First-principles data

AgCo3Ir (space group R3m) was studied in r2SCAN, where its DOS within ~0.2 eV of EF equals 0.821 states/eV per atom, its electron spin polarization in an energy window around EF equals -65.55 % and its maximum site-projected spin moment equals 2.062 μ_B. Within PBEsol, Fe4AlSi3 (space group P4/mmm) (-2.4% biaxial strain in the (100) plane) is found to have a DOS within ~0.2 eV of EF of 0.415 states/eV per atom, an E_strain of 21.25 meV/atom and an average in-plane normal stress (+ tensile, − compressive) of -14.27 GPa. Within PBEsol, PdTe5 (space group Cmmm) is found to have an average volume per atom of 28.5 A^3/atom. Within r2SCAN, CoAl2 (space group I4_1/amd) is found to have a DOS within ~0.2 eV of EF of 0.523 states/eV per atom. Sn4CuAg4Au (space group Pm) ((001) biaxial strain, ε = -1%) was studied in r2SCAN (remark: doubtful), where its DOS within ~0.2 eV of EF equals 0.307 states/eV per atom. antifluorite Rb2O (space group Fm-3m) (at 1 GPa) was studied in r2SCAN, where its average volume per atom equals 24.8 A^3/atom. In the lab, Rb2O (Fm-3m) at ambient pressure shows a volume of 25.52 Å³/atom (diffraction). AlFe2B2 (space group Cmmm) was studied in WC, where its DOS within ~0.2 eV of EF equals 0.421 states/eV per atom, its electron spin polarization in an energy window around EF equals -10.82 % and its maximum site-projected spin moment equals 1.317 μ_B. Measurements on it find an ordered moment of 1 μB (orthorhombic AlFe2B2 type, powder, for Fe, magnetometry). Within PBEsol, IrCo3Fe2Ti6 (space group I4mm) ((110) biaxial strain, ε = -1.5%) is found to have a DOS within ~0.4 eV of EF of 0.905 states/eV per atom, an electron spin polarization in an energy window around EF of 19.04 %, a maximum site-projected spin moment of 1.004 μ_B, an E_strain of 4.379 meV/atom and an average in-plane normal stress (+ tensile, − compressive) of -3.470 GPa. Within MACE-MPA-0 (machine-learned potential), G-phase Al12Mn (uniaxially strained by +1.5% along [111]) is found to have an average volume per atom of 15.9 A^3/atom. Within r²SCAN+D4, ZnAs2 (space group Pa-3) (remark: doubtful: it includes the strain energy of another functional's geometry) is found to have a heat of formation of 0.10 eV per atom. Experiment gives ZnAs2 (P21/c) a formation enthalpy of -7.6 kcal/mol (298 K). Ruddlesden-Popper SnBa2O4 was studied in SCAN, where its calculated bandgap equals 3.37 eV. Within PBEsol, SnFeMn2 (space group P4/mmm) is found to have a min. optical phonon freq. at Γ (imag. as negative) of 154.6 cm-1. LiSb3O8 (space group C2/m) was studied in PBEsol, where its heat of formation equals -1.33 eV per atom. A15 PdV3 ([001]–[110] shear strain: +2.25%) was studied in r²SCAN+D3(BJ), where its DOS within ~0.2 eV of EF equals 1.487 states/eV per atom, its E_strain equals 1.487 meV/atom and its shear stress component equals 1.624 GPa. Within r2SCAN, HgPbSTe (space group R3m) (at 0.5 GPa) is found to have an a of 4.277 Å, a lattice constant c of 41.29 Å, a mass per unit volume of 8.644 g/cm3, an average nearest-neighbor distance of 2.962 Å and an average of the 6 shortest interatomic distances from the Hg site of 2.992 Å. LiZn2AlSe4 (space group I-4) (on the lattice of LiCd2AlSe4) was studied in PET-MAD-S 1.6 (machine-learned potential), where its Voigt–Reuss–Hill shear modulus equals 23.75 GPa, its E_Hill equals 56.44 GPa, its elastic tensor component C11 equals 52.73 GPa, its elastic tensor component C12 equals 18.89 GPa, its elastic tensor component C13 equals 18.83 GPa and its elastic tensor component C33 equals 53.25 GPa. Within HISS, Fe2NbMn3 (space group P4/mmm) is found to have a DOS within ~0.2 eV of EF of 0.370 states/eV per atom, an electron spin polarization in an energy window around EF of -14.28 % and a maximum site-projected spin moment of 4.307 μ_B. CuPd2Ni2 (space group Cmcm) was studied in PBEsol, where its average volume per atom equals 12.4 A^3/atom. Within vdW-DF-C09, ordered Cs0.5K1.5S (space group Fmmm) (remark: doubtful: it includes the strain energy of another functional's geometry) is found to have a total energy with respect to the P-4m2-ordered phase of -2.066 meV/atom. Within PBEsol, In2FeS4 (space group I-4) ((110) biaxial strain, ε = -1.5%) is found to have a magnetic moment of 0.57 Bohr magnetons per atom. CoIrTi4 (space group P4/mmm) ([100]–[001] shear strain: +3.6%) was studied in PBEsol, where its average nearest-neighbor distance equals 2.572 Å, its shortest Ti nearest-neighbour distance equals 2.514 Å and its longest Ti bond length in the first coordination shell equals 3.325 Å. CdS (space group R3m) (at 3 GPa) was studied in PBEsol+D3(BJ), where its calculated direct band gap equals 1.322 eV. In the lab, CdS (P63mc) at ambient pressure shows a band gap of 2.42 eV. Within rev-vdW-DF2, Ge8SiC7 (space group P3m1) is found to have a heat of formation of 0.75 eV per atom. Within r2SCAN, Ga2Y2Ge2N (space group I4/mmm) (at 5 GPa) is found to have an average volume per atom of 17.8 A^3/atom. Within r2SCAN, Mn2V2O7 (space group C2/c) is found to have an average of the 5 shortest interatomic distances from the Mn site of 2.065 Å. Within HSE06, Cu2CoLa6Ba3 (space group P-31m) (P-31m-type order, 33% pairs of dissimilar atoms) is found to have a DOS within ~0.4 eV of EF of 1.268 states/eV per atom. Within BEEF-vdW, Ag8VTi5 (space group Cmmm) ((001) biaxial strain, ε = +2.4%) (remark: not the ground state) is found to have a magnetic moment of 0.16 Bohr magnetons per atom. AlAg4 (space group R-3m) was studied in LDA, where its calculated bandgap equals 0.00 eV. Within rev-vdW-DF2, MoReS4 (space group P-6m2) (at 0.5 GPa) is found to have a magnetic moment of 0.03 Bohr magnetons per atom. Within PBEsol, CsICl6 (space group R-3) ((0001) biaxial strain, ε = -4.5%) is found to have a calculated bandgap of 2.26 eV. Co2NbB4 (space group Immm) was studied in TM, where its heat of formation equals -0.61 eV per atom. PdPt2IrSi4 (space group Pm) (uniaxially strained by -1.6% along [001]) was studied in PET-OMAD-S (machine-learned potential), where its E_strain equals 2.184 meV/atom and its uniaxial stress (+ tensile, − compressive) equals -2.932 GPa.